First-principles data

Calculations on Sr3CaZn4O8 in #6 with PBEsol yield a CBM effective mass of 0.31 mₑ.

With r2SCAN, we obtain for Cd6Zn6S9Te2Se in #157 a CBM effective mass of 0.16 mₑ.

With mBJ, we obtain for BaHfSn2O7 in #5 a CBM effective mass of 0.54 mₑ.

With r2SCAN+rVV10, we obtain for a 2D sheet of Hf3TiS3Se5 in #6 (1-layer-thick film) a CBM effective mass of 0.40 mₑ.

Calculations on a 2D sheet of CaOCl in #12 (3-layer slab) with r2SCAN+D3(BJ) (remark: doubtful) yield a CBM effective mass of 0.86 mₑ.

Calculations on a 2D sheet of WMo2S4Te2 in #8 (2-layer slab) with rev-vdW-DF2 yield a CBM effective mass of 0.85 mₑ.

With PBEsol, we obtain for RbTlIn2I3Cl in #6 (remark: doubtful) a CBM effective mass of 0.35 mₑ.

Calculations on MgGa2S2Se2 in #1 with mBJ yield a CBM effective mass of 0.33 mₑ.

With PBEsol, we obtain for BaSrCu2O3 in #2 a CBM effective mass of 0.82 mₑ.

Calculations on Hf2Pt2AlSb in #122 with HSE06 yield a CBM effective mass of 0.65 mₑ.

Calculations on InGaAl4P2Sb4 in #8 with r2SCAN+D3(BJ)-ATM+SOC yield a CBM effective mass of 0.21 mₑ.

With rev-vdW-DF2, we obtain for In2AlGa3Te5Se in #8 a CBM effective mass of 0.16 mₑ.

With r2SCAN, we obtain for Ba2Sr2PbTe5 in #38 a CBM effective mass of 0.21 mₑ.

With r2SCAN, we obtain for InAl3Sb3As in #1 (remark: doubtful) a CBM effective mass of 0.19 mₑ.

With SCAN, we obtain for Mg6SSe5 in #12 (remark: doubtful) a CBM effective mass of 0.31 mₑ.

Calculations on gallium monoarsenide in #136 with PBEsol yield a CBM effective mass of 0.03 mₑ. Measurements on GaAs (zinc blende, F-43m) find an electron mass of 0.067 m_e (literature value).

With PBEsol, we obtain for InAl5As6 in #5 a CBM effective mass of 0.32 mₑ.

With r2SCAN+D3(BJ)-ATM+SOC, we obtain for AuGaS2 in #9 a CBM effective mass of 0.46 mₑ.

Calculations on Ca3MgO12 in #5 with r2SCAN yield a CBM effective mass of 1.94 mₑ.

Calculations on LaZnPS in #166 with HISS yield a CBM effective mass of 0.23 mₑ.

With PBEsol, we obtain for Rb2Bi2O5 in #1 (remark: doubtful: the cells may differ in a second way, such as a distortion that only some of them made, so their differences needn't come from the stated change) a CBM effective mass of 2.00 mₑ.

Calculations on Cs3CoH6 in #225 with PBEsol yield a CBM effective mass of 0.56 mₑ.

Calculations on MgCd3TeSe3 in #160 with PBEsol yield a CBM effective mass of 0.09 mₑ.

With r2SCAN, we obtain for Na3BrI2 in #139 a CBM effective mass of 0.30 mₑ.

Calculations on Ca3MgC6 in Pm with r2SCAN yield a CBM effective mass of 0.81 mₑ.

With MGGAC, we obtain for AgSnCl3 in #148 a CBM effective mass of 0.72 mₑ.

Calculations on K7NaO4 in #44 with r2SCAN yield a CBM effective mass of 0.41 mₑ.

Calculations on Sn2GeSiO8 in P2/m with PBEsol yield a CBM effective mass of 0.23 mₑ.

Calculations on a 2D sheet of Ga2TeSe in #186 (1-layer-thick film) with rev-vdW-DF2 yield a CBM effective mass of 0.15 mₑ.

With r2SCAN+D3(BJ), we obtain for a sheet of GeBiTe3 in P-31m (2 layers) (remark: doubtful) a CBM effective mass of 0.12 mₑ.

With r2SCAN, we obtain for sodium tetrathioarsenate in #31 (remark: doubtful) a CBM effective mass of 1.95 mₑ.

Calculations on Gd2ZrO5 in Cmcm with r2SCAN yield a CBM effective mass of 0.59 mₑ.